Simulation summary

crystal & symmetry & method & result & lab value \\
\hline
Na2ThSb2 & P-3m1 & r2SCAN+rVV10, averaged at 300 K & average effective mass of holes 0.73 m0 & - \\
TlReO₄ & I4₁/a & r2SCAN, averaged at 300 K & average effective mass of holes 1.60 m0 & - \\
GaPSe3 & R-3 & a calculation of effective masses (r2SCAN on HSE06+D3's structure, without spin-orbit coupling) & average effective mass of holes 1.29 m0; electron density-of-states effective mass 3.01 m0; lightest principal electron mass 0.47 m0; largest principal value of the conduction-band effective mass tensor 2.32 m0; CB to CB+1 separation ΔE at the CBM k-point 0.18 eV; m*_DOS,h 3.31 m0 & - \\
MoSe₂ & P6₃/mmc & a calculation of effective masses (r2SCAN on HSE06+D3's structure, without spin-orbit coupling) & average effective mass of holes 0.83 m0; electron density-of-states effective mass 1.65 m0; lightest principal electron mass 0.45 m0; largest principal value of the conduction-band effective mass tensor 0.54 m0; CB to CB+1 separation ΔE at the CBM k-point 1.07 eV; m*_DOS,h 0.87 m0 & MoSe2 (P63/mmc): hole mass 0.6 m_e (monolayer, 80 K, micro-ARPES), electron mass 0.8 m_e (monolayer) \\
Ba2PI & R-3m & r2SCAN+rVV10, averaged at 300 K & average effective mass of holes 6.42 m0 & - \\
InCr3Se6 & R-3 & r2SCAN, averaged at 300 K & average effective mass of holes 0.67 m0 & - \\
SrCd2Sb2 & P-3m1 & r2SCAN+rVV10, averaged at 300 K & average effective mass of holes 0.29 m0 & - \\
PbGa₂O₄ & Ama2 & r2SCAN, averaged at 300 K & average effective mass of holes 2.61 m0 & - \\
ZrGeTe₄ & Cmc2₁ & r2SCAN+D4, averaged at 300 K & average effective mass of holes 0.51 m0 & - \\
Li₂BiCuI₆ & R3 & r2SCAN+D4, averaged at 300 K & average effective mass of holes 2.19 m0 & - \\
SnS2 & Pc & a calculation of effective masses (r2SCAN on HSE06+D3's structure, without spin-orbit coupling) & average effective mass of holes 1.50 m0; electron density-of-states effective mass 0.81 m0; lightest principal electron mass 0.41 m0; largest principal value of the conduction-band effective mass tensor 0.85 m0; CB to CB+1 separation ΔE at the CBM k-point 0.31 eV; m*_DOS,h 2.90 m0 & - \\
RuBi4Br2 & C2/m & r2SCAN+rVV10, averaged at 300 K & average effective mass of holes 3.21 m0 & - \\